Computed values

ordered Ba0.5Ca0.5Te (space group P4/mmm)
functional: PBEsol+D3
computed direct gap E_g,dir: 1.675 eV

ordered Cd0.8Zn0.2Te (space group Imm2)
functional: HSE06
computed direct gap E_g,dir: 1.608 eV
experiment: Cd0.8Zn0.2Te (alloy, F-43m): optical gap = 1.57 eV (300 K, transmission cut-on energy, optical transmission)

ZnCaSrAs2 (space group Cmc21), (100) biaxial strain, ε = +0.8%
functional: DD-r2SCANH
computed direct gap E_g,dir: 1.607 eV

SrCaAgAs (space group F-43m), on the lattice of SrCaAgSb
functional: evGW0@r2SCAN
remark: doubtful: the gap is so narrow that the bands may be crossed or inverted
computed direct gap E_g,dir: 0.079 eV

Tl2BaTe4 (space group Cccm)
functional: MS-B86bl
computed direct gap E_g,dir: 0.550 eV

SnTlScBr6 (space group P312), -0.75% [1-100] uniaxial strain
functional: HSE06
computed direct gap E_g,dir: 3.644 eV

B3 beryllium telluride, (110) biaxial strain, ε = +1.2%
functional: HSE06
computed direct gap E_g,dir: 4.296 eV
experiment: unstrained BeTe (F-43m): smallest direct gap = 4.1 eV (298 K)

CsRbHOF (space group Cm)
functional: PBEsol
computed direct gap E_g,dir: 3.474 eV

TiPtSi (space group F-43m)
functional: HSE06
computed direct gap E_g,dir: 2.627 eV

Ti2Ba3S7 (space group I4/mmm), at 2 GPa
functional: HSE06
remark: doubtful
computed direct gap E_g,dir: 0.733 eV

HgCs2Se2 (space group I4/mmm)
functional: evGW@r2SCAN
computed direct gap E_g,dir: 4.141 eV
experiment: HgCs2Se2 (Pbam): optical gap = 3.0 eV (at an unstated temperature, by diffuse reflectance, on a powder)

rutile SnO2 (space group P42/mnm), -2% biaxial strain in the (110) plane
functional: PBEsol+D3
computed direct gap E_g,dir: 1.362 eV
experiment: unstrained SnO2 (rutile, P42/mnm): band gap = 3.62 eV (298 K)

HOF (space group P212121)
functional: r2SCAN+D4
computed direct gap E_g,dir: 4.039 eV

ordered Sc0.75Ga0.25N (space group Pmmm), (010) biaxial strain, ε = +0.8%
functional: PBEsol0
computed direct gap E_g,dir: 2.164 eV

ordered In0.4Al0.6As (space group Imm2)
functional: HSE06
computed direct gap E_g,dir: 1.749 eV

Zn3Be2SSe4 (space group R3m), at 6 GPa
functional: HSE06
computed direct gap E_g,dir: 3.256 eV

rhombohedral LaGaO3 (space group R-3c)
functional: B1WC
computed direct gap E_g,dir: 5.351 eV
experiment: LaGaO3 (orthorhombic perovskite, Pnma): band gap = 4.4 eV

BeZnSe2 (space group I-42d)
functional: HSE06
computed direct gap E_g,dir: 3.642 eV

LuZnPO (space group R-3m), -2.4% uniaxial strain along [1-100], other dimensions held
functional: r2SCAN0
computed direct gap E_g,dir: 2.513 eV

BaHfV2O8 (space group P-3m1), +2% biaxial strain in the (10-10) plane
functional: HSE06
computed direct gap E_g,dir: 4.538 eV

calcium wolframate (CaWO4) (space group I41/a), +1.5% [001] uniaxial strain
functional: WC
computed direct gap E_g,dir: 4.171 eV

ordered Hg0.25Mg0.75S0.5Te0.5 (space group R3m)
functional: optB88-vdW
computed direct gap E_g,dir: 0.265 eV

ordered InAl0.5Ga0.5Se3 (space group P1)
functional: r2SCAN
computed direct gap E_g,dir: 1.501 eV

magnesium metastannate (MgSnO3) (space group Pnma)
functional: r2SCAN0+SOC
computed direct gap E_g,dir: 5.524 eV

ordered TiNiGe0.5Si0.5 (space group R3m), fixed Ti2Pt2GeSi cell
functional: HSE12s
computed direct gap E_g,dir: 1.167 eV

27R-carborundum, +1% [0001] uniaxial strain
functional: DD-r2SCANH
computed direct gap E_g,dir: 4.562 eV
experiment: unstrained SiC (cubic, F-43m): smallest direct gap = 6.0 eV (300 K)

Ag3NbS2TeSe (space group Cm), -2% biaxial strain in the (001) plane
functional: HISS
computed direct gap E_g,dir: 2.701 eV

ordered Ba0.5Sr0.5Al2S2Se2 (space group C222)
functional: MVS
computed direct gap E_g,dir: 4.268 eV

InAl3P3As (space group Amm2), at 2 GPa
functional: DD-RSH-CAM
computed direct gap E_g,dir: 1.783 eV

BiNiLa (space group F-43m), shear strain of +1.2% between the [001] and [110] directions
functional: rMGGAC
computed direct gap E_g,dir: 0.986 eV

LiZnAsO4 (space group I-4), on the lattice of LiZnPO4
functional: M06
computed direct gap E_g,dir: 6.444 eV

Cu2ZnGeTe4 (space group I-42m), -0.75% uniaxial strain along [100]
functional: HSE06
computed direct gap E_g,dir: 0.567 eV
E_strain: 0.247 meV atom⁻¹
applied uniaxial stress (σ > 0 for tension): -0.343 GPa